Q: What does DFT-r2SCAN give for the (001) surface of VCr3 (Cmcm) (6.0 Å film)?
A: The mean distance to the nearest neighbour is 2.412 Å, the distance between the film's outermost nuclei is 4.105 Å and the shortest distance between two atoms is 2.378 Å.

Task: estimate the r2SCAN+D3(BJ) result for trigonal TiSn4S2Se8 (P3m1).
Answer: computed widest gap near the Fermi level 0.336 eV and computed gap between filled and empty levels 0.336 eV

Task: estimate the SCAN+rVV10 result for a sheet of Mo2SSeTe2 (Cm) (2 layers) (remark: doubtful).
Answer: ionization energy 5.26 eV

Task: estimate the DFT-HSE06 result for neutral interstitial O in tetragonal ordered Mg0.125Cd0.75Zn0.125Se (I-4m2) (32-atom simulation cell).
Answer: computed widest gap near the Fermi level 1.757 eV and computed gap between filled and empty levels 1.757 eV

Task: estimate the DFT-r2SCAN result for Co replacing Mn in tetragonal MnGe2 (I4/mcm) (substituted fraction x = 1/8) (remark: doubtful: the cells may differ in a second way, such as a distortion that only some of them made, so their differences needn't come from the stated change).
Answer: lattice constant a 5.969 Å, lattice constant c 5.066 Å, mean distance from the doped site to its 10 nearest neighbours 2.547 Å and change in volume per atom 0.556 %

Q: What does DFT-r2SCAN give for a (1 0 0)-oriented surface of tetragonal Rh8Cu (I4/mmm) (film 8.0 angstroms in thickness)?
A: The density of states within about 0.2 eV of the Fermi level is 1.596 states/eV per atom.

Q: What does DFT-HSE06 give for a (0 0 1)-oriented surface of orthorhombic VIr2Al8 (Immm) (film 5.5 angstroms in thickness)?
A: The density of states within about 0.2 eV of the Fermi level is 0.439 states/eV per atom.

Q: What does DFT-r2SCAN give for Ga replacing Sn in tetragonal RbSn2Cl5 (I4/mcm) (25% Ga-doped)?
A: The net spin moment of the cell is 0.999 μB and the largest spin moment on one atom is 0.400 μB.

Q: What does DFT-r2SCAN give for a (10-10)-oriented surface of rhombohedral W6Ag (R-3) (film 3.4 angstroms in thickness)?
A: The surface energy is 2.70 J/m2.

Task: estimate the DFT-r2SCAN result for orthorhombic Sc2LiAgHf2Se8 (Imm2).
Answer: computed band gap 0.93 eV

Q: What does TASK give for a 2D slab of monoclinic SnHfSe3 (P2_1/m) (2-layer slab)?
A: The ionization energy is 4.99 eV.

Q: What does evGW0@r2SCAN give for orthorhombic FeSeO4 (iron(II) selenate) (Pmn2_1) (remark: not the ground state)?
A: The computed gap between filled and empty levels is 2.042 eV.

Q: What does r2SCAN+rVV10 give for a (1 0 1)-oriented surface of tetragonal Sr2La4Sn3O2 (I4/mmm) (film 4.8 angstroms in thickness)?
A: The surface energy is 0.82 J/m2.

Task: estimate the DFT-HSE06 result for a (1 0 0)-oriented surface of monoclinic Mg3La2Pd2 (C2/m) (film 4.8 angstroms in thickness).
Answer: work function 2.58 eV

Task: estimate the r2SCAN+SOC result for a (1 0 0)-oriented surface of tetragonal LaZn3Si (I4mm) (film 6.2 angstroms in thickness).
Answer: computed band gap 0.00 eV

Q: What does SevenNet-l3i5 (machine-learned potential) give for the neutral Ba vacancy in tetragonal LiBaBi (P4/nmm) (24-atom supercell, referenced to the pure elements)?
A: The defect formation energy is 2.38 eV.

Task: estimate the DFT (LDA) result for Ta replacing Zr in L12 zirconium trialuminide (substituted fraction x = 1/8) (remark: doubtful).
Answer: substitution energy 1.40 eV

Task: estimate the DFT-PBEsol result for the neutral Te vacancy (site 5 of 8) in rhombohedral ordered Cd0.5Zn0.5Te (R3m) (48-atom simulation cell).
Answer: mean outward shift of the defect site's first shell of neighbours -0.669 Å and largest shift of a host atom 0.971 Å

Q: What does OFR2 give for Ge replacing Al in hexagonal SrNi3Al2 (P6/mmm) (substituted fraction x = 1/12) (remark: doubtful: it includes the strain energy of another functional's geometry)?
A: The substitution energy is -0.10 eV.

Q: What does HISS+SOC give for a (1 1 0)-oriented surface of orthorhombic InGaNAs (Pmc2_1) (film 9.9 angstroms in thickness)?
A: The computed band gap is 1.57 eV.

Q: What does SCAN give for InGaAl2S6 (R3)?
A: The hole mass (harmonic mean over directions) is 0.661 m_e.

Task: estimate the HSE06+D3(BJ) result for a 2D slab of monoclinic ordered HfS1.2Se0.8 (C2/m) (1 layer thick).
Answer: computed band gap 1.68 eV
Experimentally, bulk HfS1.2Se0.8 (alloy, CdI2-type layered hexagonal, P-3m1) has a band gap of 1.66 eV (300 K, optical absorption).

Q: What does PBEsol+DMFT give for a (001) slab of CoPt (ca. 7 Å thick, outermost platinum exchanged for palladium)?
A: The computed band gap is 0.00 eV.

Task: estimate the DFT-PBEsol result for tetragonal ordered AlP0.25As0.5Sb0.25 (I-42m).
Answer: lowest optical phonon at the zone centre (negative if imaginary) 84.63 cm⁻¹

Q: What does DFT-HSE06 give for Mg3ZnSi4N8 (C2)?
A: The energy of formation is -1.18 eV/atom.

Q: What does DFT-HSE06 give for the neutral Pt vacancy (site 1 of 5) in tetragonal WPt14Pd (P4/mmm) (32-atom simulation cell)?
A: The density of states within about 0.4 eV of the Fermi level is 0.892 states/eV per atom.

Q: What does vdW-DF3-opt2 give for a (1 0 0)-oriented surface of tetragonal ordered Ga0.2Al0.8As (I-4m2) (film 6.0 angstroms in thickness) (remark: doubtful: it includes the strain energy of another functional's geometry)?
A: The surface energy is 0.91 J/m2.

Q: What does DFT-PBEsol give for tetragonal Co8Si (I4/mmm) (remark: without LO-TO splitting)?
A: The top optical phonon is 306 cm-1.

Task: estimate the DFT-r2SCAN result for a (11-20)-oriented surface of trigonal ordered Ga0.25Al0.75As0.25Sb0.75 (P3m1) (film 10.7 angstroms in thickness).
Answer: computed band gap 1.29 eV

Task: estimate the N12-SX result for a (1 0 0)-oriented surface of tetragonal LaZnPO (P4/nmm) (film 12.0 angstroms in thickness).
Answer: computed band gap 1.95 eV
Experimentally, bulk LaZnPO (P4/nmm) has a band gap of 1.5 eV (approximate).

Task: estimate the DFT-r2SCAN result for the neutral Rh vacancy in hexagonal Rh6BSn4 (P6_3/mmc) (44-atom supercell, referenced to the pure elements).
Answer: defect formation energy 1.40 eV

Q: What does DFT-PBEsol give for Ti substituting for Y in Ba2CaYTe4 (P2/m) (1 in 4)?
A: The density of states within about 0.4 eV of the Fermi level is 0.334 states/eV per atom, the spin polarisation near the Fermi level is 17.54 %, the net spin moment of the cell is 1.901 μB and the largest spin moment on one atom is 1.596 μB.